{"compound": "rock-salt TaC", "space_group": "Fm-3m", "system": "-1.5% uniaxial strain along [111]", "method": "r2SCAN", "atomic volume [Å³/atom]": 11.0, "experimental value": "unstrained TaC (Fm-3m): volume = 11.04 Å³/atom (diffraction)"}
{"compound": "Ruddlesden-Popper dibarium stannate", "system": "+1.5% uniaxial deformation along [100]", "method": "PET-MAD-S 1.6 (machine-learned potential)", "atomic volume [Å³/atom]": 16.6, "experimental value": "unstrained Ba2SnO4 (I4/mmm): volume = 16.17 Å³/atom (diffraction)"}
{"compound": "ordered Sr0.5Ca0.5YAu2Zn2", "space_group": "C2/m, monoclinic", "method": "HISS", "atomic volume [Å³/atom]": 22.7}
{"compound": "TlInCl3", "space_group": "R3", "system": "-0.75% biaxial strain in the (0001) plane", "method": "SevenNet-0 (machine-learned potential)", "atomic volume [Å³/atom]": 33.4}
{"compound": "beta-tungsten monoboride", "system": "+1.2% uniaxial deformation along [010]", "method": "HISS", "atomic volume [Å³/atom]": 10.2, "experimental value": "unstrained WB (I41/amd): volume = 10.27 Å³/atom (diffraction)"}
{"compound": "MnFe3", "space_group": "Pm-3m, cubic", "method": "PET-OMAD-S (machine-learned potential)", "atomic volume [Å³/atom]": 10.0}
{"compound": "cubic perovskite caesium magnesium chloride", "system": "at 4 GPa", "method": "r2SCAN", "atomic volume [Å³/atom]": 23.9}
{"compound": "ordered Ti0.25Hf0.25Zr0.5", "space_group": "P4/mmm, tetragonal", "method": "r2SCAN", "atomic volume [Å³/atom]": 21.6}
{"compound": "LaPdGe2Sn", "space_group": "I4mm", "method": "LDA", "atomic volume [Å³/atom]": 21.0}
{"compound": "ordered ZnSn0.5Ge0.5N2", "space_group": "Pc, monoclinic", "method": "r2SCAN", "atomic volume [Å³/atom]": 12.4}
{"compound": "ZrTaPt", "space_group": "P4/nmm, tetragonal", "method": "PET-OMat-S (machine-learned potential)", "atomic volume [Å³/atom]": 19.2}
{"compound": "Cs2PbBr2ClI", "space_group": "I4mm", "method": "PET-OMAD-S (machine-learned potential)", "atomic volume [Å³/atom]": 44.3}
{"compound": "YHfAu2Ge2", "space_group": "P-3m1", "method": "r2SCAN", "remark": "doubtful: it relaxed to a cell whose proportions differ from the given one's by over 8%", "atomic volume [Å³/atom]": 20.0}
{"compound": "Au3Ag2", "space_group": "C2/m", "system": "-1.2% biaxial strain in the (001) plane", "method": "SevenNet-l3i5 (machine-learned potential)", "atomic volume [Å³/atom]": 18.0}
{"compound": "B3N2As", "space_group": "I-4m2, tetragonal", "system": "-2.4% uniaxial deformation along [001]", "method": "PET-OMAD-S (machine-learned potential)", "atomic volume [Å³/atom]": 8.0}
{"compound": "Ti3WZn2", "space_group": "P4/mmm, tetragonal", "method": "HISS", "atomic volume [Å³/atom]": 15.6}
{"compound": "SrCaPt3Cu", "space_group": "R3m", "method": "PET-OMat-S (machine-learned potential)", "atomic volume [Å³/atom]": 19.2}
{"compound": "Ag2In3", "space_group": "P-3m1, trigonal", "method": "AM05", "atomic volume [Å³/atom]": 22.3}
{"compound": "Cu2HgSiSe4", "space_group": "I-42m, tetragonal", "system": "-3% (001) biaxial strain", "method": "HISS+SOC", "atomic volume [Å³/atom]": 21.9}
{"compound": "CsCN (caesium cyanide)", "space_group": "Pmmn, orthorhombic", "method": "MACE-MPA-0 (machine-learned potential)", "atomic volume [Å³/atom]": 31.4}
{"compound": "MgTaPt2", "space_group": "P4/mmm, tetragonal", "method": "PET-OMAD-S (machine-learned potential)", "atomic volume [Å³/atom]": 15.7}
{"compound": "BaMoO4", "space_group": "I41/amd", "method": "PBEsol", "atomic volume [Å³/atom]": 18.7, "experimental value": "BaMoO4 (I41/a): volume = 16.67 Å³/atom (298 K, diffraction)"}
{"compound": "ordered ZnSn0.75Ge0.25N2", "space_group": "P1, triclinic", "method": "r²SCAN+D3(BJ)-ATM", "atomic volume [Å³/atom]": 12.8}
{"compound": "wurtzite CdO", "space_group": "P63mc", "method": "HSE06", "atomic volume [Å³/atom]": 16.3, "experimental value": "CdO (Fm-3m): volume = 12.94 Å³/atom (diffraction)"}